Simulation summary

LaCu<sub>5</sub> (P6/mmm, hexagonal), on the lattice of LaCo5 by MS2 → computed band gap 0.0 eV; vs expt.: unstrained LaCu5 (Haucke compound, P6/mmm): band gap 0 eV (a metal, no gap)
Co<sub>3</sub>SeGe<sub>2</sub>S (R3m, rhombohedral), on the lattice of Co3SeSn2S by DFT (LDA) → computed band gap 0.0 eV
PbGeTi<sub>2</sub>O<sub>6</sub> (I4mm, tetragonal) by PBE0 → computed band gap 3.8 eV
rosiaite-type NiSb<sub>2</sub>O<sub>6</sub> by HSE03 → computed band gap 2.8 eV; vs expt.: NiSb2O6 (tetragonal trirutile, P42/mnm): band gap 3.2 eV (powder, nanostructure, UV-vis absorption)